kotoite-type trinickel diborate, on the r2SCAN+U structure
functional: r2SCAN+U with independent particles and r2SCAN+U's gap, at long wavelengths
n: 1.94
birefringence magnitude: 0.0393

La₁₀OSe₁₄ (I4₁/acd)
functional: HSEsol
a: 15.795 angstrom
cell length c: 20.862 angstrom
observed: a = 15.888, c = 21.014 Å (153 K, diffraction)

praseodymium ruthenium phosphide PrRu₄P₁₂ (Im-3)
functional: B3LYP
cell volume per atom: 16.0 A^3/atom

Ti₃GeC₂ (P6₃/mmc)
functional: RPBE
a: 3.116 angstrom
cell length c: 18.034 angstrom
observed: a = 3.09, c = 17.764 Å (powder X-ray diffraction)